Calculated properties

With r²SCAN, we obtain for orthorhombic ordered LiTa0.5Nb0.5O3 (#38) a volume of 14.0 Å³/atom.
With HSE, we obtain for zinc blende Si0.5Ge0.5 ((110)-plane biaxial strain: -1.2%) a volume of 21.0 Å³/atom.
With DFT-LDA, we obtain for monoclinic ordered Sn0.5Ge2.5N4 (#6) a volume of 12.5 Å³/atom.
With r²SCAN, we obtain for orthorhombic Al5NP4 (#44) a volume of 18.1 Å³/atom.
With MS-PBEl, we obtain for tetragonal RhSrSi6 (#123) a volume of 17.2 Å³/atom.
With MS1, we obtain for cubic ordered Mg2Sn0.5Ge0.5O4 (#216) a volume of 10.8 Å³/atom.
Calculations on YRuZn (P-6m2) with BEEF-vdW yield a volume of 19.6 Å³/atom.
With HSE, we obtain for TiZnGa2 (P4/mmm) a volume of 15.0 Å³/atom.
Calculations on cubic NaK2Sb (#216) with mBEEF yield a volume of 33.4 Å³/atom.
With MS2, we obtain for cubic Li2NaAs (#225) a volume of 16.2 Å³/atom.
With r²SCAN, we obtain for rhombohedral Zr5SiN8 (#166) a volume of 12.7 Å³/atom.
Calculations on BaRh3B2 (P6/mmm) (-1% biaxial strain in the (0001) plane) with optB88-vdW yield a volume of 14.1 Å³/atom.
Calculations on InAlO3 (R3m) with GGA-PBEsol yield a volume of 10.9 Å³/atom.
Calculations on Sb2Se2Te (R3m) (+1% uniaxial strain along [0001]) with r²SCAN+D3(BJ) yield a volume of 29.0 Å³/atom. Measurements on unstrained Sb2Se2Te (R3m) find a volume of 28.79 Å³/atom (diffraction).
Calculations on monoclinic ordered Zr0.5Ti0.5AuAl (#12) with HSE yield a volume of 17.3 Å³/atom.
With PET-OMat-S (machine-learned potential), we obtain for cubic LaO2 (#225) a volume of 16.0 Å³/atom.